DFT results

Boltzmann equation in r²SCAN+rVV10 gives InAl3As4 (indium aluminum arsenide) in Pmn21, No. 31 a share of the lattice thermal conductivity that is tunnelling between modes at 300 K by the Boltzmann equation in r2SCAN of 0.51 %, a ratio of the best direction's lattice thermal conductivity to the worst's at 300 K by the Boltzmann equation in r2SCAN of 1.18, a lattice thermal conductivity in its worst direction at 300 K by the Boltzmann equation in r2SCAN of 21.61 W/(m K), a mean width of the phonons, as a share of their frequency, at 300 K by the Boltzmann equation in r2SCAN of 0.36 % and a mean lattice thermal conductivity in r2SCAN with dispersion forces at 300 K of 23.8 W/(m K).
HSE06 gives Li2BaGeS4 in I-42m, No. 121 a calculated band gap of 3.25 eV. When it is measured, the band gap is 3.66 eV (powder).
r²SCAN+rVV10 gives a (111) slab of Nb5SiSb2 in Pnma, No. 62 a work function of 4.15 eV.
r2SCAN gives scandium bismuthide in P63/mmc, No. 194 a bulk modulus of 63 GPa.
HSE06 predicts that ZnSb2 (zinc antimonide) in Pbca, No. 61 has a calculated least direct gap of 0.88 eV.
r²SCAN+U predicts that Cu3MoO6 (copper molybdenum oxide) in Ia-3, No. 206 has a density of 5.87 g/cm³ and an energy above competing phases of 92 meV/atom.
Boltzmann equation in r²SCAN gives tetraindium triselenide in Pnnm, No. 58 (temperature: 300) a mean lattice thermal conductivity in r2SCAN at 300 K of 0.73 W/(m K), a lattice thermal conductivity in its worst direction at 300 K by the Boltzmann equation in r2SCAN of 0.41 W/(m K), a ratio of the best direction's lattice thermal conductivity to the worst's at 300 K by the Boltzmann equation in r2SCAN of 2.63, a mean width of the phonons, as a share of their frequency, at 300 K by the Boltzmann equation in r2SCAN of 3.99 % and a share of the lattice thermal conductivity that is tunnelling between modes at 300 K by the Boltzmann equation in r2SCAN of 16.73 %. In experiments on In4Se3 (Pnnm), the thermal conductivity is 0.84 W/(m K) (polycrystal, 323 K, less the electrons' part, laser flash).
r²SCAN+rVV10 gives CsGaTe2 (cesium gallium telluride) in I4/mcm, No. 140 an energy of formation of -0.86 eV per atom.
r2SCAN predicts that a (10-2) slab of Li2Ti5N7 (lithium titanium nitride) in C2/m, No. 12 has a surface energy of 1.14 J/m².
G0W0 with spin-orbit coupling gives Mo3Te2Se4 in Cm, No. 8 a calculated band gap of 1.20 eV.
r2SCAN gives Tb4Fe2O9 in P21/c a density of 6.94 g/cm³ and an energy above competing phases of 47 meV/atom.
r2SCAN gives a (010) slab of ZnGaGeN3 in Pna21, No. 33 a surface energy of 1.84 J/m².